LiNbO2 [P63/mmc], Co substituting for Li, 1 in 8 by TM → computed widest gap near the Fermi level 0.974 eV, computed gap between filled and empty levels 0.974 eV
Pt6Ge3Si [Amm2] by GGA-PBEsol → energy of formation -0.5 eV per atom
EuPtGe₃ [I4mm], (100)-oriented surface, film 8.9 angstroms in thickness by HSE (remark: doubtful: it includes the strain energy of another functional's geometry) → surface energy 0.8 J/m²
ZrTiTa3Si4 [P21] by GGA-PBEsol → volume 16 Å³ per atom
DyAl₂Si₂ [P3̄m1], (101̄1)-oriented surface, film 12.6 angstroms in thickness by GGA-PBEsol (remark: not the ground state) → density of states within about 0.2 eV of the Fermi level 1.534 states/eV per atom, spin polarisation near the Fermi level -84.29 %, largest spin moment on one atom 4.623 μB
TiCoSn [Pnma] by SevenNet-l3i5 (machine-learned potential) → volume 17 Å³ per atom [experiment: TiCoSn (F-43m): volume = 18.08 Å³/atom (diffraction)]
Ca₃Ir₂B [C2/c] by r2SCAN+SOC → density of states within about 0.4 eV of the Fermi level 0.444 states/eV per atom
Ta₃Mo₃Al₂C₄ [P3̄m1], neutral missing molybdenum atom (3-fold site), 48 atoms per supercell by r²SCAN → density of states within about 0.4 eV of the Fermi level 0.389 states/eV per atom
CaMg3C4O12 [R32], Se substituting for O (site 2 of 3), 1 in 24 by HSE → computed widest gap near the Fermi level 4.538 eV, computed gap between filled and empty levels 4.538 eV
Ca₄Ag₂ZnGa [R3̄m] by GGA-PBEsol → elastic constant C33 85.78 GPa, elastic constant C44 21.86 GPa, Poisson's ratio (Hill average) 0.248, longitudinal speed of sound in a polycrystal 4.112 km/s, transverse speed of sound in a polycrystal 2.381 km/s, elastic Debye temperature 273.1 K
NbSe4 [P4/mcc], (100) surface, 5.9 Å film by mBEEF → work function 4.6 eV
MnFe₂Ge [F4̄3m], (110)-oriented surface, film 4.0 angstroms in thickness by LDA → density of states within about 0.2 eV of the Fermi level 0.885 states/eV per atom, spin polarisation near the Fermi level -20.05 %, largest spin moment on one atom 2.896 μB